Within GGA-PBE, a (100)-oriented surface of NiPt2Ti3Ge3 (I-4m2) (6.2 Å film) is found to have a workfunction of 4.34 eV.
A (10-10)-oriented surface of AlGa (R-3m) (5.0 Å film) was studied in GGA-PBE, where its workfunction equals 4.19 eV.
Experimentally, NiAl (CsCl structure (B2), Pm-3m) has a work function of 4.81 eV ((110) face, photoemission low-energy cutoff). Within r²SCAN, a (11-20)-oriented surface of nickel monoaluminide (R-3m) (8.2 Å film) is found to have a workfunction of 4.33 eV.
Within GGA-PBE, a (0001)-oriented surface of β-tin nitride (P6_3/m) (5.2 Å film) is found to have a workfunction of 5.68 eV.